monoclinic Pb$_{3}$Zn$_{3}$Te$_{5}$Se (space group #8); optB88-vdW; atomic volume: 33.5 Å³/atom
Cd2Hg3S3Se2 (space group Imm2), -1.2% biaxial strain in the (001) plane; r2SCAN meta-GGA; atomic volume: 27.0 Å³/atom
orthorhombic strontium tin oxide (space group #63); HSE06 hybrid DFT; atomic volume: 13.2 Å³/atom [measured: SrSnO3 (Pnma): volume 13.13 Å³/atom (diffraction)]
rhombohedral potassium hexafluoroosmate(V) (space group #166); DFT-LDA; atomic volume: 13.5 Å³/atom [measured: KOsF6 (R-3): volume 15.14 Å³/atom (diffraction)]